Simulation summary

We ran r²SCANh on Cs [Im3̄m] and found that its unit-cell parameter a is 6.276 angstrom. When it is measured, a = 6.045 Å (bcc, 0 K).
We ran PBE on sigma-phase Ta₂Al and found that its unit-cell parameter a is 9.939 angstrom and its cell length c is 5.218 angstrom. Measurements on it find a = 9.828, c = 5.232 Å (Nb2Al type).
We ran B3LYP on alpha-Nb₂C [Pnma] and found that its unit-cell parameter a is 11.040 angstrom, its lattice parameter b is 3.101 angstrom and its cell length c is 5.000 angstrom.
We ran SCAN on Na₂Ga₂GeS₆ [Fdd2] and found that its unit-cell parameter a is 12.597 angstrom, its lattice parameter b is 22.600 angstrom and its cell length c is 7.257 angstrom. As measured, it has a = 12.405, b = 22.73, c = 7.274 Å (single crystal, 293 K, single-crystal X-ray diffraction, on the paper's own axes).
When scheelite-type CaMoO4 [I41/a] is calculated with r²SCANh, the unit-cell parameter a is 5.215 angstrom and the cell length c is 11.366 angstrom. Experimentally, it has a = 5.23, c = 11.44 Å.
When demicheleite-(Cl) (BiSCl) [Pnma] is calculated with PBE+D3, the unit-cell parameter a is 7.792 angstrom, the lattice parameter b is 3.991 angstrom and the cell length c is 9.769 angstrom. Experiment gives it a = 7.75, b = 3.994, c = 9.976 Å (powder X-ray diffraction, on the paper's own axes).
When corundum-type V₂O₃ [R3̄c] is calculated with r²SCAN+D4, the unit-cell parameter a is 4.943 angstrom and the cell length c is 13.933 angstrom. When it is measured, a = 4.94, c = 13.95 Å (D5_1 type (corundum)).
When rhombohedral Bi2Te3 [R-3m] is calculated with HSE06+D3, the unit-cell parameter a is 4.316 angstrom and the cell length c is 30.119 angstrom. Experimentally, Bi2Te3 (R-3m) has a = 4.38, c = 30.5 Å (rhombohedral).
When phase II CsNO₃ is calculated with SCAN, the unit-cell parameter a is 10.818 angstrom and the cell length c is 7.669 angstrom. Measurements on it find a = 10.95, c = 7.8 Å (diffraction).
We ran RPBE on CsGdCdSe₃ [Cmcm] and found that its unit-cell parameter a is 4.417 angstrom, its lattice parameter b is 16.900 angstrom and its cell length c is 11.498 angstrom. As measured, CsGdCdSe3 (Cmcm) has a = 4.278, b = 15.832, c = 11.155 Å (153 K, diffraction, on the paper's own axes).
When rock-salt CrN [Fm-3m] is calculated with PBE0, the unit-cell parameter a is 4.141 angstrom. As measured, it has a = 4.14 Å (X-ray diffraction).
We ran r²SCAN+rVV10 on hcp Zn and found that its unit-cell parameter a is 2.616 angstrom and its cell length c is 4.750 angstrom. In the lab, Zn (P63/mmc) shows a = 2.665, c = 4.947 Å (hcp, 298 K).
We ran PBEsol on MgBr₂ [P3̄m1] and found that its unit-cell parameter a is 3.818 angstrom and its cell length c is 6.606 angstrom. Experimentally, it has a = 3.82 Å (CdI2 type).
We ran r²SCAN+rVV10 on Zn₂MoO₄(TeO₃) [P2₁] and found that its unit-cell parameter a is 5.152 angstrom, its lattice parameter b is 8.244 angstrom, its cell length c is 7.200 angstrom and its β angle is 98.71 °.
We ran r²SCANh on B1 CeS and found that its unit-cell parameter a is 5.808 angstrom. In the lab, CeS (Fm-3m) shows a = 5.763 Å (NaCl type).
We ran MS2 on NbNi₃ [Pmmn] and found that its unit-cell parameter a is 4.196 angstrom, its lattice parameter b is 5.048 angstrom and its cell length c is 4.506 angstrom. Experiment gives it a = 4.26, b = 5.116, c = 4.565 Å (diffraction, on the paper's own axes).